At the LDA level, monoclinic TiNb7N8 (P2/m, No. 10) shows a calculated energy gap of 0.00 eV.
According to SevenNet-l3i5 (machine-learned potential), InGa3Al2P6 (Pm) has a lowest optical-branch frequency at the BZ center (negative for an imaginary mode) of 64.00 cm⁻¹.
According to PET-OMat-S (machine-learned potential), hexagonal PtNi (P-6m2, No. 187) has an enthalpy of formation of -0.02 eV/atom. Measurements on PtNi (P4/mmm) find a formation enthalpy of -19 kJ/mol, or -0.096 eV/atom (298 K, calorimetry).
According to LDA, orthorhombic MgGaP2C2 (Pmm2, No. 25) has a volume of 16.7 Å³/atom.
At the r2SCAN level, rhombohedral TiRuO3 (R3c, No. 161) (pressure: 5 GPa) shows a harmonic mean of the directional hole effective masses of 0.974 m0.
According to optB88-vdW, tetragonal MgSn3O4 (P4mm, No. 99) has a calculated energy gap of 1.29 eV.
According to PBE, YAl5N6 (P3m1) (+1.5% biaxial strain in the (11-20) plane) has a lattice strain Δd/d0 of the (11-20) planes of -0.877 %.
At the PET-OMat-S (machine-learned potential) level, cubic Y2MnFeO6 (Fm-3m, No. 225) shows a lowest optical-branch frequency at the BZ center (negative for an imaginary mode) of -312.9 cm⁻¹.